Computed values

Within r2SCAN+D4, the (0001) surface of rhombohedral As10Se3 (space group R-3m) is found to have a WF of 4.34 eV. trigonal CdSb2 (space group P-3m1) was studied in r2SCAN+D4, where its theoretical density equals 7.10 g/cm^3, its energy relative to competing phases equals 115 meV per atom and its electronic density of states at the Fermi level N(EF) equals 0.41 per eV per atom. Within r2SCAN, ferroelectric BaAl2O4 is found to have a highest principal lattice thermal conductivity (LTC) at room temperature from an r2SCAN phonon BTE calculation of 2.25 W/mK. rock-salt SrO (space group Fm-3m) was studied in r2SCAN0, where its theoretical smallest direct gap equals 5.94 eV, its theoretical density equals 5.08 g/cm^3 and its energy relative to competing phases equals -839 meV per atom. In experiments on it, the smallest direct gap is 5.79 eV (at X, at an unstated temperature, by optical measurements, on a single crystal) and the density is 5.04 g/cm³. Within Boltzmann equation in r2SCAN, orthorhombic Na2AuSb (space group Cmcm) is found to have a proportion of κL due to wave-like phonon tunnelling at room temperature (Boltzmann equation, r2SCAN) of 16.43 %, a κL,max/κL,min at room temperature (r2SCAN, BTE) of 1.45, a minimum over directions of the lattice thermal conductivity κl at room temperature from r2SCAN Boltzmann transport of 0.62 W/mK, a mean fractional phonon linewidth at room temperature from r²SCAN Boltzmann transport calculations of 7.29 % and a BTE-calculated mean phonon thermal conductivity κph at room temperature using the r²SCAN functional of 0.76 W/mK. Within r2SCAN+U, orthorhombic NH4Cu(HSeO3)2Cl (space group Pnma) is found to have a modulus of elasticity in shear of 11 GPa and a Young's modulus of 29 GPa. Within r2SCAN, Sc6Sn2O (space group P-3m1) is found to have a modulus of elasticity in shear of 49 GPa and a Young's modulus of 124 GPa. Within HSE06, monoclinic AuAsO4 (space group C2/c) is found to have a theoretical energy band gap of 3.74 eV. HfFeGe (space group P-62m) was studied in r2SCAN, where its modulus of elasticity in shear equals 85 GPa and its Young's modulus equals 213 GPa. Within Boltzmann equation in r2SCAN, with Mg's mass set to 65.4, orthorhombic Mg3WN4 (space group Pmn21) (temperature: 300, mass of: Mg, mass: 65.4) is found to have a Tr(κph)/3 at room temperature from the phonon Boltzmann equation at the r2SCAN level, with one atomic species assigned a different mass of 37.11 W/mK, a largest principal value of the r2SCAN BTE lattice thermal conductivity tensor at room temperature with the mass of one element artificially altered of 41.61 W/mK, a κ_lat along the lowest-conductivity axis (T = 300 K, BTE, r²SCAN, mass of one atomic species changed) of 31.19 W/mK, a κ_lat anisotropy ratio (max/min) at room temperature from the r2SCAN phonon BTE with mass substitution on a single element of 1.33, a κ_lat (avg., isotopically pure, 300 K, r2SCAN-BTE, mass of one element modified) of 40.78 W/mK and a r²SCAN BTE mode-averaged phonon linewidth normalized by frequency at room temperature with mass substitution on one element of 0.69 %. Within Boltzmann equation in r2SCAN+rVV10, orthorhombic Rb2SiAs2 (space group Ibam) is found to have a proportion of κL due to wave-like phonon tunnelling at room temperature (Boltzmann equation, r2SCAN) of 6.96 %, a κL,max/κL,min at room temperature (r2SCAN, BTE) of 3.24, a minimum over directions of the lattice thermal conductivity κl at room temperature from r2SCAN Boltzmann transport of 0.80 W/mK, a mean fractional phonon linewidth at room temperature from r²SCAN Boltzmann transport calculations of 2.59 % and a BTE-calculated mean phonon thermal conductivity κph at room temperature using the r²SCAN functional of 1.46 W/mK. rhombohedral Bi8Se3 (space group R-3m) was studied in r2SCAN+rVV10, where its Λ at κ_cum/κL = 0.5 (r2SCAN phonon BTE, 300 K) equals 14.1 nm and its Γ_4ph/Γ_total of heat-carrying phonons at room temperature (r2SCAN, BTE) equals 20.6 %. Within r2SCAN, rhombohedral Cd2GeO4 (space group R-3) is found to have a bulk modulus B0 of 40 GPa. trigonal LiAsTeO6 (space group P-31c) was studied in Boltzmann equation in the hybrid HSE06, where its mean phonon Γ/ω (HSE06, 300 K) equals 16.0 %. Within HSE06, hexagonal LuInO3 (space group P63cm) (temperature: 300) is found to have a largest eigenvalue of the κl tensor at room temperature (HSE06 + BTE) of 9.62 W/mK, an average isotopically pure lattice thermal conductivity at room temperature (BTE, HSE06) of 8.81 W/mK, a 4ph share of the total scattering rate of heat-carrying phonons at room temperature (HSE06 phonon BTE) of 4.2 %, a phonon mean-free-path at a normalised accumulated thermal conductivity of 0.5 at room temperature (Peierls–Boltzmann equation, HSE06) of 96.2 nm, an a-axis lattice thermal conductivity at room temperature (BTE, HSE06) of 8.39 W/mK and a lattice contribution to the thermal conductivity along b at room temperature (Boltzmann transport, HSE06 hybrid functional) of 8.39 W/mK. Within perturbation theory (r2SCAN), rhombohedral Bi3AsTe6 (space group R3m) is found to have an ε∞ used in AMSET of 29.5.